Computed values

compound & symmetry & system & theory & remark & result & experiment \\
\hline
ordered W$_{1.5}$Mo$_{0.5}$CuCo$_5$ & P4/mmm, #123 & pressurized to 2.5 GPa & r2SCAN & doubtful: a reported test of magnetic order or of stability may not show what is said of it & net spin moment 0.3 μB/atom & - \\
Sn3SeTe2 & P-3m1 & P3m1 order with 17% unlike pairs & PBEsol & - & V/N 29 Å³ per atom & - \\
calcium yttrium zirconium oxide CaY$_2$ZrO$_6$ & R3, #146 & - & HSE06 & - & formation energy -3.6 eV/atom & - \\
zirconium molybdenum tin sulfide ZrMoSnS$_6$ & P3m1, #156 & - & rev-vdW-DF2 & - & V/N 21 Å³ per atom & - \\
Ta-Cr-Ni compound Ta$_5$Cr$_4$Ni & P4/mmm, #123 & - & HSE06 & - & V/N 15 Å³ per atom & - \\
EuPt5 & P6/mmm & - & v2-sregTM & doubtful & density of electronic states g(E) within roughly 0.2 eV on either side of the Fermi level 1.681 states/eV per atom & - \\
CH$_3$F & P2$_1$/c, #14 & pressurized to 4 GPa & rVV10 & doubtful: the cells may differ in a second way, such as a distortion that only some of them made, so their differences needn't come from the stated change & lattice parameter a 3.580 Å; lattice constant b 7.067 Å; length of lattice vector c 6.123 Å; ρ 1.564 g/cm³; volumetric change -17.68 % & - \\
Ag-In-Sn compound Ag$_2$In$_3$Sn & C2/m, #12 & - & rSCAN & - & formation energy 0.1 eV/atom & - \\
scandium tin oxide Sc$_3$SnO$_2$ & P6$_3$/mmc, #194 & keeping the Sc$_3$SnN$_2$ lattice & PBEsol & - & single-crystal elastic constant C33 205.7 GPa; single-crystal elastic constant C44 80.45 GPa; Poisson's ratio (Voigt–Reuss–Hill average) 0.241; polycrystalline longitudinal sound velocity 6.382 km/s; transverse acoustic velocity v$_T$ in polycrystalline form 3.729 km/s; θ$_D$ from the mean sound velocity 503.1 K & - \\
strontium copper fluoride SrCu$_6$F$_8$ & R-3, #148 & under biaxial strain of +2.25% in the (0001) plane & PBEsol & - & E$_{strained}$ − E$_{unstrained}$ 2.113 meV per atom; half-trace of the in-plane stress tensor (compression negative) 1.495 GPa & - \\
Ti-Mn-Pt compound TiMnPt$_2$ & P4/mmm, #123 & - & LDA (VWN) & - & net spin moment 0.6 μB/atom & - \\
Mn-Rh-Ga compound MnRh$_5$Ga$_6$ & Immm, #71 & keeping the MnCo$_5$Ga$_6$ lattice & PBEsol & - & average nearest-neighbor distance 2.436 Å; average distance from the Rh site to its 8 nearest neighbors 2.482 Å & - \\
Ga2TeSe & Ima2 & +3% biaxial strain in the (001) plane & GW (G0W0@HSE06) & - & calculated energy gap 0.8 eV & GaTe0.5Se0.5 (alloy, monoclinic, C2/m): band gap 1.8 eV (nanostructure, photoluminescence) \\
Hf$_4$GaGeB$_2$ & P-6m2, #187 & - & HSE06 & - & calculated energy gap 0.0 eV & - \\
Nb-Rh-Cu-Al compound NbRh$_2$Cu$_3$Al$_2$ & P3m1, #156 & - & TM & - & density of electronic states g(E) within roughly 0.2 eV on either side of the Fermi level 0.498 states/eV per atom & - \\
InSb & R-3m & - & r2SCAN & - & density of electronic states g(E) within roughly 0.2 eV on either side of the Fermi level 0.607 states/eV per atom; mean Fermi velocity ⟨v$_F$⟩ 9.782 10⁵ m/s & - \\
scandium chromium carbide ScCr$_4$C$_4$ & I4/m, #87 & under uniaxial strain of -0.5% in the [110] direction & r2SCAN & - & V/N 10 Å³ per atom & - \\
Pd-Au-In compound PdAuIn$_2$ & P-3m1, #164 & - & LAK & - & formation energy -0.4 eV/atom & - \\
C$_4$H$_8$N$_{10}$O$_8$ & P-1, #2 & pressurized to 2 GPa & rVV10 & - & V/N 9 Å³ per atom & C4H8N10O8 (P-1) at ambient pressure: volume 9.79 Å³/atom (296 K, diffraction) \\
HfFe6Ge6 & P6/mmm & -0.8% biaxial strain in the (10-10) plane & PBEsol & - & length of lattice vector c 7.888 Å; ρ 9.377 g/cm³; average nearest-neighbor distance 2.463 Å; shortest Ge nearest-neighbour distance 2.427 Å; longest Ge bond length in the first coordination shell 2.693 Å; out-of-plane strain ε$_⊥$ for the (10-10) orientation 0.634 % & unstrained HfFe6Ge6 (P6/mmm): a = 5.045, c = 8.032 Å (X-ray diffraction) \\
ordered CaZn$_2$Al$_{0.5}$Ga$_{1.5}$ & C222, #21 & - & optB86b-vdW & - & calculated energy gap 0.0 eV & - \\
Zr4FeIr3 & I4/mmm & - & r2SCAN & - & single-crystal elastic constant C13 151.1 GPa; single-crystal elastic constant C33 225.6 GPa; single-crystal elastic constant C44 55.11 GPa; largest on-site spin moment 2.225 μB; Poisson's ratio (Voigt–Reuss–Hill average) 0.376; polycrystalline longitudinal sound velocity 4.574 km/s & - \\
C$_6$H$_{12}$N$_2$PdS$_4$ & P-1, #2 & - & HSE06+D3 & - & V/N 11 Å³ per atom & - \\
KHCl$_2$ & R-3m, #166 & - & mBJ & doubtful & m$_h$* (harmonic average over directions) 2.931 m_e & - \\